First-principles data

Formula; Symmetry; Functional; Result; measured
LiAgSO4; I-4; LDA; electron effective mass 0.63 m0; -
3R-WS2; R3m; vdW-DF-cx; V/N 17.6 Å³ per atom; volume = 17.74 Å³/atom (diffraction)